Simulation summary

## Cd5Te4S (R3m)
DFT-r2SCAN results
volume: 33 Å³ per atom

## Y4O (C2/c)
DFT-r2SCAN results
volume: 29 Å³ per atom

## CaMn4O8 (P21/c)
DFT-HSE06 results
volume: 11 Å³ per atom

## SbTe2S6 (C2/m)
vdW-DF-cx results
volume: 24 Å³ per atom

## Hf2NbIn (Cmcm)
DFT-r2SCAN results
volume: 21 Å³ per atom

## Sr2Pd4Sn3 (P-62m)
DFT-r2SCAN results
volume: 23 Å³ per atom

## Co5Al4Si (P4/mmm)
DFT-r2SCAN results
volume: 11 Å³ per atom

## 2H-BaNiO3 (P63/mmc)
r2SCAN+U+rVV10 results
volume: 13 Å³ per atom
observed: volume = 13.20 Å³/atom (diffraction)

## Nb3Se2 (I4/mmm)
optB86b-vdW results
volume: 19 Å³ per atom

## stannite-type Cu2MgSnSe4
DFT-HSE06 results
volume: 24 Å³ per atom

## SrCa3La2Bi2O12 (P1)
r2SCANh results
volume: 15 Å³ per atom

## TlSbO3 (R-3)
optB86b-vdW results
volume: 18 Å³ per atom
observed: TlSbO3 (P6322): volume = 17.40 Å³/atom (diffraction)

## Ag3SbO4 (P4122)
HSEsol results
volume: 14 Å³ per atom

## Ba2Ni2Cu (R-3m)
r2SCAN+rVV10 results
volume: 28 Å³ per atom

## HfNb2C2 (R-3m)
DFT-r2SCAN results
volume: 13 Å³ per atom

## CuCrTeO6 (P21)
r2SCAN+U results
volume: 11 Å³ per atom